DFT results

| crystal | symmetry | case | measured | theory | remark | result |
|---|---|---|---|---|---|---|
| CaO6TiY2 | R3, No. 146 | - | - | r2SCAN | - | heat of formation -3.6 eV per atom |
| gamma-GaSe | R3m | +1.6% uniaxial strain along [11-20] | unstrained GaSe (R3m): band gap 2.1 eV (Photoluminescence) | r2SCAN+D3(BJ) | - | theoretical direct band gap 1.304 eV |
| Fe2GeSn | Fm-3m, No. 225 | - | - | SevenNet-0 (machine-learned potential) | without LO-TO splitting | ω_max(Γ) 173 cm^-1 |
| Cu2Ga2SSe3 | C2, No. 5 | - | - | AM05 | - | hole effective mass mh* harmonically averaged over directions 0.173 mₑ |
| CoPt3 | Pm-3m, No. 221 | strained +2.4% in shear between [110] and [001] | unstrained CoPt3 (Pm-3m): ordered moment 1.64 μB (for Co, polarized neutron diffraction) | TPSS | - | density of states within about 0.2 eV of the Fermi energy 1.048 states/eV per atom; average Fermi velocity 3.503 10⁵ m/s; spin polarization P close to the Fermi level -21.15 %; maximum local spin moment 2.045 μ_B; strain-induced change in total energy 3.361 meV atom⁻¹; τ_shear 3.100 GPa |
| I2Se2Zr | C2/m, No. 12 | +2% biaxial strain parallel to (001), zero out-of-plane strain | - | HSE06+D3(BJ) | without LO-TO splitting | ω_max(Γ) 331 cm^-1 |
| Cd3O4Zn | Pm, No. 6 | strained +5.4% in shear between [001] and [010] | - | SOGGA11 | - | strain-induced change in total energy 2.116 meV atom⁻¹; τ_shear 0.784 GPa |
| MgCdZn2S4 | I-42m | -0.75% uniaxial strain along [110] | - | r2SCAN | - | average transverse strain 0.229 % |
| CGaTaTi | P-3m1, No. 164 | - | - | SCAN | - | density of states within about 0.2 eV of the Fermi energy 0.272 states/eV per atom |
| InMg2Rh3 | P4/mmm, No. 123 | - | - | PBEsol | - | cell volume per atom 15 A^3/atom |
| F8MgO2PV | Cm, No. 8 | - | - | rVV10 | - | heat of formation -2.8 eV per atom |
| CIrV2 | R3m, No. 160 | uniaxial strain ε = +0.5% along [11-20] | - | HSE06 | - | theoretical energy gap 0.0 eV |
| wurtzite cadmium selenide | P63mc, No. 186 | - | volume 28.05 Å³/atom (diffraction) | MACE-MPA-0 (machine-learned potential) | - | cell volume per atom 30 A^3/atom |
| InMgZr2 | P4/mmm, No. 123 | using the Zr2InAl cell parameters | - | r2SCAN | - | phonon-limited basal-plane resistivity at 300 K 24.61 micro-ohm cm; c-axis resistivity due to electron-phonon scattering at 300 K 72.18 micro-ohm cm; dimensionless electron–phonon coupling λel-ph 0.500; conduction-electron mean free path at 300 K 4.849 nm |
| GeLi3Rh6Si2 | Immm, No. 71 | - | - | r2SCAN | - | density of states within about 0.4 eV of the Fermi energy 0.241 states/eV per atom; max. Γ phonon freq. (computed cell) 495.1 cm^-1; mixing energy relative to LiRh2Ge and LiRh2Si in the Fm-3m structure 2.280 meV atom⁻¹ |
| L-FMg2N | - | biaxially strained by +2% in the (110) plane | - | WC | - | theoretical energy gap 2.1 eV |
| InO3P | Cmc21, No. 36 | - | - | PBEsol | doubtful | hole effective mass mh* harmonically averaged over directions 2.166 mₑ |
| CHf3N2Ti | I4mm, No. 107 | - | - | SG4 | - | cell volume per atom 13 A^3/atom |
| BaGeMn | P4/nmm, No. 129 | - | - | r2SCAN | doubtful: it relaxed to a cell whose proportions differ from the given one's by over 8% | minimum optical phonon frequency ω_min at the Γ point (imaginary modes negative) 61.50 cm^-1 |
| RuB2 | Pmmn | +1.5% shear strain between [001] and [100] | - | PBEsol | - | minimum optical phonon frequency ω_min at the Γ point (imaginary modes negative) 138.0 cm^-1 |
| Ga3AlAsSb3 | P3m1 | - | - | PET-OMAD-S (machine-learned potential) | - | polycrystalline shear modulus in the Voigt-Reuss-Hill approximation 28.42 GPa; VRH Young's modulus 72.11 GPa; elastic constant C11 90.72 GPa; elastic constant C12 36.06 GPa; elastic constant C13 25.79 GPa; elastic constant C33 111.8 GPa |
| HgKTeTl | F-43m, No. 216 | - | - | MS-B86bl | - | heat of formation -0.5 eV per atom |
| CoCu8 | I4/mmm, No. 139 | - | - | PBEsol | without LO-TO splitting | ω_max(Γ) 244 cm^-1 |
| Si4GeSn3 | Pmm2 | +0.8% biaxial strain in the (010) plane | - | r2SCAN+SOC | - | cell volume per atom 26 A^3/atom |